- Fe6Ga3Ge2Mn3 in Pmm2: DFT (r2SCAN) theoretical density 7.89 g/cm3, E_hull (compound itself excluded from the hull) 38 meV per atom, cohesive energy (E_coh) 3.97 eV per atom, DOS(E_F) 0.43 per eV per atom
- kyanite (Al2O5Si): DFT (r2SCAN) computed smallest direct band-gap energy E_g,dir 6.74 eV [lab value: band gap = 9.4 eV (kyanite, 300 K, normal-incidence specular reflectance)]
- AgS2Y in P1: hybrid DFT (HSE06) computed bandgap energy 2.40 eV
- AlCuTe2 in P-4m2: DFT (r2SCAN) theoretical density 5.24 g/cm3, E_hull (compound itself excluded from the hull) 8 meV per atom, cohesive energy (E_coh) 3.42 eV per atom [lab value: AlCuTe2 (chalcopyrite, I-42d): density = 5.5 g/cm³]
- UMoO4F4 in P321: hybrid DFT (HSE06) computed smallest direct band-gap energy E_g,dir 4.55 eV
- YRe4Al8 in I4/mmm: DFT (r2SCAN) magnetic moment per atom 0.00 μ_B/atom
- MgSn2Y2 in P4/mbm: DFT (r2SCAN) enthalpy of formation -0.73 eV per atom
- RbSb4SnTa3 in P6/mmm: r2SCAN+rVV10 computed bandgap energy 0.00 eV
- Ca3F12Li2Mg2 in I4_1/acd: DFT (r2SCAN) theoretical density 2.93 g/cm3, cohesive energy (E_coh) 5.06 eV per atom
- AgLuS2 in I4_1md: hybrid DFT (HSE06) computed bandgap energy 1.90 eV
- AuCaY in F-43m: DFT (r2SCAN) theoretical density 6.16 g/cm3, cohesive energy (E_coh) 3.71 eV per atom, DOS(E_F) 0.997 per eV per atom
- LiOs3Si3Ti2 in Amm2: DFT (PBEsol) magnetic moment per atom 0.00 μ_B/atom
- IrPdRh2 in R-3m: DFT (r2SCAN) theoretical density 14.82 g/cm3, E_hull (compound itself excluded from the hull) 36 meV per atom, cohesive energy (E_coh) 5.51 eV per atom, DOS(E_F) 1.37 per eV per atom
- RbCdCl3 in Pnma: DFT (r2SCAN) hole self-trapping energy 0.90 eV, depth of the hole polaron level 2.68 eV, hole polaron migration barrier 0.21 eV
- C2H4 bound to the Ca atom in the −1% strained MgO(001) surface: PBE-D3 d(adsorbate–site) 3.06 Å, vacuum level shift -0.31 eV
- Ga3Ti5 in P6_3/mcm: DFT (r2SCAN) largest atom-resolved magnetic moment 0.47 μB, μ_0M 0.16 T, abs((N_↑ − N_↓)/(N_↑ + N_↓)) at E_F 44 %, E(lowest non-FM order) − E(FM) 8 meV per magnetic atom
- ThRuC2 in Amm2: r2SCANh theoretical density 10.31 g/cm3
- AgSe in Fm-3m: DFT (r2SCAN) computed bandgap energy 0.00 eV
- BaMgPt in P4/nmm: DFT (r2SCAN) enthalpy of formation -0.75 eV per atom
- B2F2H10Sr3 in P-1, site: Sr1: PBEsol ΔSCF Stokes shift of the Ce³⁺ emission 0.47 eV
- LiLuS2 in R-3m: DFT (r2SCAN) enthalpy of formation -2.09 eV per atom
- BaZn2Si2O7 in Cmcm: a hybrid's calculation of manganese's light (HSE06 ΔSCF on r2SCAN+U's structure, scaled to measurement) E_em(Mn²⁺) 1.90 eV
- IrB3S3 in Cmc21, (111) surface: DFT (r2SCAN) (remark: may be polar) surface energy σ 1.04 J m-2
- SnS (Na doping 10^19.95/cm³, Sb doping 10^19.6/cm³, growth temp. 375°C, anion share 1): VASP (PBEsol with hybrid band edges) (remark: in holes, at the solubility limit) log10 of the maximum achievable doping in cm⁻³ 19.87